First-principles data

PBEsol gives Ni9AlSn2 (space group P4/mmm) an E_f of -0.30 eV atom⁻¹.

LDA (VWN) predicts that CsCl-type CuTi has a magnetization M of 0.35 Bohr magnetons per atom.

r2SCAN predicts that EuLi4P3 (space group P4/mmm) has a V/N of 17.1 Å³/atom.

HSE06 gives Cd3Y2O6 (space group R3m) a theoretical energy band gap of 2.39 eV.

When GaCuS2 (I-42d) is measured, the hole mass is 0.69 m_e (single crystal, Hall-effect analysis). PBEsol predicts that GaCuS2 (space group R-3m) has a hole effective mass (harmonic mean over directions) of 0.606 m0.

PBEsol gives ScGe3O6H3 (space group R3m) an electron band mass of 0.80 m0.

HSE06 predicts that NaCoRhF6 (space group P312) has a magnetization M of 0.33 Bohr magnetons per atom.

PBEsol gives Y3Co3Sn (space group Cmcm) an electronic density of states near the Fermi level (within about 0.4 eV) of 0.962 states/eV per atom, a spin polarisation of the electronic states near the Fermi level of -10.27 %, a G_VRH of 35.07 GPa, a modulus of elasticity (Hill average) of 93.78 GPa, a Poisson's ratio (Voigt–Reuss–Hill average) of 0.337 and a speed of sound (longitudinal, polycrystalline) of 4.526 km s⁻¹.

When unstrained Al2SiO5 (kyanite, P-1) is measured, the band gap is 9.4 eV (300 K, normal-incidence specular reflectance). HSE06 gives kyanite (Al2SiO5) (+1.5% uniaxial strain along [010]) a theoretical E_g^dir of 7.730 eV, a strain energy of 1.942 meV per atom and a uniaxial stress σ (positive in tension) of 4.827 GPa.

PBEsol predicts that Sr3CaZn4O8 (space group Pm) (remark: doubtful) has a hole effective mass (harmonic mean over directions) of 3.241 m0.

WC gives VPO5 (space group P42/mbc) a theoretical energy band gap of 1.87 eV.

r2SCAN gives Ru7Ga3 (space group C2/m) (on the lattice of Fe7Ga3) a mean bond length between the Ru site and its 12 nearest neighbours of 2.596 Å.